First-principles data

Calculations on Li1 Mg1 Te2 Tl1 in P42/mmc, no. 131 with DFT (r2SCAN) yield a volume per atom of 30.3 Å^3/atom.
Calculations on Mo2 O8 Rb1 V1 in P-3m1, no. 164 with DFT (r2SCAN) yield a volume per atom of 17.3 Å^3/atom.
With r²SCAN+rVV10, we obtain for Ag1 Au1 Cl6 Cs2 in C2/m, no. 12 a volume per atom of 28.8 Å^3/atom. In the lab, Ag1 Au1 Cl6 Cs2 (Fm-3m) shows a volume of 28.53 Å³/atom (diffraction).
Calculations on Au2 Ir1 Zn3 in Amm2, no. 38 with DFT (r2SCAN) yield a volume per atom of 15.0 Å^3/atom.
Calculations on F4 Na4 Ni1 O1 in Pmmn, no. 59 with r²SCAN+U yield a volume per atom of 11.4 Å^3/atom.
Calculations on Cr1 F5 Ni1 O1 in Pc, no. 7 with r²SCAN+U+rVV10 yield a volume per atom of 11.5 Å^3/atom.
Calculations on Au1 O4 P1 in C2/c, no. 15 with DFT (r2SCAN) yield a volume per atom of 14.2 Å^3/atom.
With DFT (r2SCAN), we obtain for Eu2 F3 H1 in P-62m, no. 189 a volume per atom of 14.6 Å^3/atom.